We ran SCAN+rVV10 on Cd4Hg2Se2TeS3 (C2, #5) and found that its calculated direct gap Eg,dir is 0.470 eV.
When gallium(III) telluride (Cc, #9) is calculated with DFT-r2SCAN, the K0 is 26 GPa.
When potassium nitrite (Cm, #8) is calculated with DFT-PBEsol, the mean atomic volume is 18.3 Å^3/atom. In experiments on it, the volume is 18.41 Å³/atom (diffraction).
We ran DFT-HSE06 on Mo2IrRh (P4/mmm, #123) (ε_biax = +2.4% in the (001) plane) (remark: doubtful: differences from other cells or methods may come from unequal k-meshes, smearings or other settings) and found that its frequency of the lowest Γ-point optical mode (negative values denote imaginary frequencies) is 121.7 1/cm.
We ran DFT (LDA) on Zn2SeCl2 (P-3m1, #164) and found that its electron band mass is 0.25 m₀.
We ran AK13 on SiGe3 (R3m, #160) (ε_biax = +1.5% in the (0001) plane) and found that its calculated bandgap is 0.89 eV.
We ran PET-OMat-S (machine-learned potential) on Hf4Ga3Si5 (Cm, #8) (remark: without LO-TO splitting) and found that its highest Γ-point phonon frequency is 359 1/cm.
When Ag2CuMg (Pmm2, #25) is calculated with DFT (LDA), the DOS within ~0.2 eV of EF is 0.270 states/eV per atom and the average Fermi velocity is 10.73 10⁵ m/s.